* B2 CaCd: PW91 calculated electronic band gap 0.00 eV
* monoclinic Ga2N6Sc3Y (Cm), on the lattice of Sc3YAl2N6: GGA-PBEsol mean nearest-neighbour distance 2.007 Å, average Ga-site bond length (4 nearest neighbors) 1.993 Å
* YIn2GaO6 (R3), -1% uniaxial strain along [1-100]: GGA-PBE a-axis lattice constant 5.463 Å, unit cell dimension c 14.59 Å, density ρ 6.349 g/cm^3, mean nearest-neighbour distance 2.079 Å, shortest bond length from Ga to its first coordination sphere 1.974 Å, d_max from Ga to its first coordination shell 2.145 Å
* HfSiO4 (R-3m): MACE-MPA-0 (machine-learned potential) V/N 23.4 Å³ per atom [experimental value: HfSiO4 (I41/amd): volume = 10.73 Å³/atom (diffraction)]
* B2 YZn: MACE-MPA-0 (machine-learned potential) bulk modulus K 57 GPa [experimental value: bulk modulus = 62 GPa]
* monoclinic AlB5N4Sb2 (Cm): PET-OMAD-S (machine-learned potential) (remark: without LO-TO splitting) highest phonon wavenumber at q = 0 (without LO–TO splitting) 1332 1/cm
* tetragonal As2GeS2Te2 (I-4m2): GGA-PBE V/N 24.1 Å³ per atom
* cubic BaTiO3 (Pm-3m): HSE03 calculated electronic band gap 3.01 eV [experimental value: band gap = 3.41 eV (thermal gap from high-temperature equilibrium conductivity (above 600 C), conductivity minimum vs PO2)]
* cubic Co3Fe (Pm-3m): GGA-PBEsol (remark: doubtful) N(E) within ~0.2 eV of E_F 1.110 states/eV per atom, near-E_F spin polarization -54.45 %, elastic stiffness c11 291.0 GPa, elastic stiffness c12 186.7 GPa, Poisson's ratio (Voigt–Reuss–Hill average) 0.308, polycrystalline longitudinal sound velocity 6.204 km s⁻¹
* monoclinic GeS6SiSn (Cc), at 3 GPa: LDA V/N 20.6 Å³ per atom
* TiTa7Al2C6 (P3m1), -1.5% biaxial strain in the (0001) plane, other dimensions held: GGA-PBEsol N(E) within ~0.4 eV of E_F 0.244 states/eV per atom, strain energy 11.50 meV atom⁻¹, ⟨σ_∥⟩ (tension positive) -9.808 GPa
* tetragonal O3W (P4/nmm), -4.5% biaxial strain in the (110) plane: MACE-MPA-0 (machine-learned potential) (remark: doubtful) V/N 13.3 Å³ per atom [experimental value: unstrained O3W (P4/nmm): volume = 13.83 Å³/atom (diffraction)]